First-principles data

HSE06+D3(BJ) run on Cs2ClBr (P4/mmm), Se substituting for Cl, 1 in 8 finished: calculated widest band gap in the vicinity of the Fermi level = 3.345 eV, calculated E_LUMO − E_HOMO = 1.556 eV, net spin magnetic moment per cell = 1 μ_B, largest atomic spin magnetic moment = 0.510 μ_B
PET-OMat-S+D3(BJ) (machine-learned potential) run on ordered InSe₀.₅S₀.₅ (P3m1, #156), 2D form, 4-layer-thick film finished: cleavage energy Ecl = 0.31 J m-2
PBE+D4 run on S₂SeZn₃ (Imm2, #44), (100) face, 5.8 Å thick finished: calculated electronic band gap = 2.27 eV
HSE06@PBE run on ordered Sn₀.₅Ge₀.₂₅Si₀.₂₅O₂ (C2, #5), Sb_Sn, substituted fraction x = 1/4 finished: calculated widest band gap in the vicinity of the Fermi level = 2.095 eV, calculated E_LUMO − E_HOMO = 1.295 eV, net spin magnetic moment per cell = 1 μ_B, largest atomic spin magnetic moment = 0.191 μ_B
DFT-PBEsol run on AlBN₂ (Pmn2₁, #31), (100) face, 12.7 Å thick finished: E_vac − E_VBM = 5.06 eV
DFT-PBE run on Fe3GaO6 (R3), Ge substituting for Ga, 1 in 4 finished: unit-cell parameter a = 5.046 Å, unit cell dimension c = 13.84 Å, mean distance between the dopant and its 6 nearest neighbours = 1.948 Å, per-atom volume change ΔV/V0 = 0.033 %
DFT (r2SCAN) run on ordered TaWGe₀.₅Si₃.₅ (Cm, #8), As_Si (site 5 of 7), 14.3% As-doped finished: electronic density of states near the Fermi level (within about 0.4 eV) = 0.245 states/eV per atom
DFT (r2SCAN) run on TiTaAl4 (Amm2), (010) surface, 5.8 Å film finished: surface energy per unit area = 1.96 J m-2
PBEsol+D3 run on In2GaAlO6 (R3), Sn substituting for Al, 1 in 4 (remark: doubtful: it includes the strain energy of another functional's geometry) finished: substitutional energy = 4.52 eV
DFT (r2SCAN) run on HfSnO4 (P21/c), (010) surface, 7.2 Å film finished: nearest-neighbor distance averaged over all atoms = 1.998 Å, film thickness (nucleus to nucleus) = 6.794 Å, closest atom–atom distance = 1.959 Å
SevenNet-l3i5 (machine-learned potential) run on FePd (R-3m), (10-10) surface, 4.7 Å film finished: surface energy per unit area = 1.34 J m-2
DFT-PBEsol run on alumotantite (AlO₄Ta), (010) face, 5.6 Å thick finished: E_vac − E_CBM = 3.14 eV
DFT (LDA) run on CsCl-type TmZn finished: net spin moment = 0.59 μ_B/atom
WC run on MoNi, (001) slab, ~11 Å slab cut parallel to {001} of the tetragonal parent structure, with Nb occupying the outermost Mo sites finished: net spin moment = 0.00 μ_B/atom
DFT-PBEsol run on vacancy-ordered double perovskite Cl₆Cs₂Sn, Ba_Cs, 12.5% Ba-doped (remark: doubtful) finished: calculated widest band gap in the vicinity of the Fermi level = 2.481 eV [experimental value: undoped Cl6Cs2Sn (Fm-3m): optical gap 4.39 eV (powder, UV-vis absorption edge)]
DFT-PBEsol run on ordered Ta₀.₅Nb₀.₅As₀.₅P₀.₅ (Imm2, #44) finished: electronic density of states near the Fermi level (within about 0.4 eV) = 0.218 states/eV per atom
DFT (LDA) run on ordered Sn₀.₅Ge₀.₅Si₂N₄ (Pm, #6), Vac_N× (site 7 of 8), pure-element reservoirs, 28-atom supercell (remark: doubtful: it includes the strain energy of another functional's geometry) finished: formation energy = 2.38 eV
HSEsol run on GeS (R3m, #160) (remark: doubtful: the gap is so narrow that the bands may be crossed or inverted) finished: calculated electronic band gap = 0.12 eV [experimental value: GeS (Pnma): band gap 1.59 eV (single crystal, room-temperature absorption)]
DFT-PBEsol run on CoIrW (Imma, #74) finished: ρ = 17.93 g/cc, nearest-neighbor distance averaged over all atoms = 2.515 Å, unit-cell parameter a = 4.672 Å, lattice parameter b = 5.083 Å, unit cell dimension c = 6.786 Å, Co–neighbour distance averaged over the 6 closest atoms = 2.392 Å
DFT (r2SCAN) run on Sc6AlIn3N10 (Amm2) finished: orientationally averaged effective hole mass (harmonic average) = 0.550 m_0, Sc₃In₂N₅–Sc₃Al₂N₅ mixing energy (I4/mmm endmembers as reference) = 12.28 meV atom⁻¹
HSE03 run on monoclinic HfO2 (P21/c), (001) surface, 10.3 Å film finished: E_vac − E_CBM = 3.05 eV [experimental value: HfO2 (phase not stated): electron affinity 2.5 eV]
WC run on LiH2OBr (Cmcm), Te substituting for Br, 25% Te finished: calculated widest band gap in the vicinity of the Fermi level = 2.965 eV, calculated E_LUMO − E_HOMO = 0.000 eV
PET-OMat-S+D3(BJ) (machine-learned potential) run on SbScSe₂Te (R3m, #160) finished: polycrystalline shear modulus in the Voigt-Reuss-Hill approximation = 28.92 GPa, VRH Young's modulus = 71.55 GPa, single-crystal elastic constant C11 = 84.22 GPa, single-crystal elastic constant C12 = 23.64 GPa, single-crystal elastic constant C13 = 28.82 GPa, single-crystal elastic constant C33 = 77.41 GPa
PBE+rVV10L run on β-GaSe, 2D form, 1 monolayer (remark: doubtful: it includes the strain energy of another functional's geometry) finished: formation energy per atom = -0.52 eV per atom
PBE+D3(BJ) run on Mo2Se3Te (P-3m1), neutral Mo vacancy (next to 6 Se), 36-atom cell (remark: doubtful: the moment doesn't fit the electron count, so bands are partly filled on this k-mesh) finished: net spin magnetic moment per cell = 0.751 μ_B, largest atomic spin magnetic moment = 0.093 μ_B
DFT-PBE run on ordered Zr₀.₅Ti₀.₅Si (Pmn2₁, #31) finished: bulk modulus K = 143 GPa
DFT-PBEsol run on alpha-quartz O₂Si, (0001) face, 7.4 Å thick finished: E_vac − E_CBM = 4.93 eV [experimental value: O2Si (amorphous): electron affinity 0.9 eV (298 K)]
DFT (LDA) run on Al₅Ni₂ (C2/m, #12) (remark: doubtful: it includes the strain energy of another functional's geometry) finished: formation energy per atom = -0.33 eV per atom
AM05 run on alpha-O₄Sr₂V (I4/mmm, #139) finished: electronic density of states near the Fermi level (within about 0.2 eV) = 0.321 states/eV per atom, spin polarisation of the electronic states near the Fermi level = 82.23 %, largest atomic spin magnetic moment = 0.734 μ_B
rev-vdW-DF2 run on As₃P (R3̄m, #166) finished: single-crystal elastic constant C44 = 47.05 GPa, mixing energy relative to As and P in the R3̄m structure = 23.02 meV atom⁻¹, Poisson's ratio from the Hill-averaged bulk and shear moduli = 0.223, polycrystalline longitudinal sound velocity = 4.320 km/s, polycrystalline transverse sound velocity = 2.581 km/s, θD^el = 308.9 K
PBEsol+D3 run on As₄Ga₃In₃Sb₂ (P3m1, #156), Ge_Sb (next to 4 Ga), substituted fraction x = 1/6 (remark: doubtful: it includes the strain energy of another functional's geometry) finished: substitutional energy = 0.38 eV
DFT-PBEsol run on LaO₆Sc₂Y (I4̄2m, #121) finished: unit-cell parameter a = 5.597 Å, unit cell dimension c = 8.017 Å, ρ = 5.471 g/cc, nearest-neighbor distance averaged over all atoms = 2.117 Å, Sc–neighbour distance averaged over the 6 closest atoms = 2.057 Å